First-principles data

Calculations on PtGeTe (space group Pca2$_1$) with r2SCAN+D4 yield a minimum splitting between the top two valence bands near the VBM of 0.43 eV, a hole effective mass in the lightest direction of 0.18 m_0, a largest principal effective mass of holes of 0.46 m_0, an energy separation between the highest and second-highest valence bands at the VBM k-point of 0.72 eV and an electron Fermi surface complexity factor of 1.9.
Calculations on roaldite (tetrairon nitride) with DFT (PBE) yield an average volume per atom of 10.9 Å³/atom. Experiment gives Fe4N (P-43m) a volume of 10.89 Å³/atom (diffraction).
Calculations on VCrB$_4$ (space group R3m) with DFT (r2SCAN) yield a magnetic moment of 0.00 μB per atom.
Calculations on KGe$_3$TaO$_9$ (space group P-6c2) with r2SCAN, of the electrons alone, at long wavelengths yield an index of refraction of 1.734 and a linear birefringence of 0.086.
Calculations on LiAg2 (space group P6/mmm) with DFT (r2SCAN) yield a mass density of 7.04 g cm⁻³, an energy relative to competing phases of 82 meV atom⁻¹, an E$_{coh}$ per atom of 2.49 eV per atom and a density of states at the Fermi level of 0.28 per eV per atom.
With r2SCAN+D4, we obtain for Cu$_2$ZnBr$_2$Cl$_2$ (space group Fmm2) a mass density of 4.37 g cm⁻³ and an energy relative to competing phases of 39 meV atom⁻¹.
Calculations on NaLi$_3$I$_4$ (space group Pmn2$_1$) with r2SCAN+rVV10 yield a heat of formation of -1.36 eV per atom.
Calculations on TlBa$_2$BiS$_4$ (space group Cmmm) with hybrid DFT (HSE06) yield a calculated minimum direct band gap of 1.58 eV.
Calculations on gamma-indium monoselenide (space group R3m) (gap: HSE06, wavelength: 589, thickness: 500) with r2SCAN+rVV10 with independent particles and HSE06's gap yield an ion-clamped dielectric constant within the independent-particle approximation (IPA) of 7.58. Experimentally, it has an electronic permittivity of 7.4 (in the basal plane).
Calculations on TlAsS$_4$ (space group Pnc2) with DFT (r2SCAN) yield an electron density-of-states effective mass of 0.81 m_0, a r2SCAN conduction-band effective mass in the lightest direction of 0.26 m_0, a maximum directional electron effective mass of 0.41 m_0, a CB to CB+1 separation ΔE at the CBM k-point of 0.53 eV, a density of states effective mass of holes m$_{dh}$ of 1.06 m_0 and a hole effective mass in the lightest direction of 0.26 m_0.
With DFT (PBEsol), we obtain for Sc2RuPd (space group Fm-3m) a resistivity of a square wire of width 8 nm at 300 K of 21.9 μΩ·cm.
Calculations on Li$_2$PdAs$_2$ (space group I4$_1$/amd) with r2SCAN with the coupling to phonons yield a Sommerfeld constant γ from r2SCAN of 3.74 mJ/(mol K²).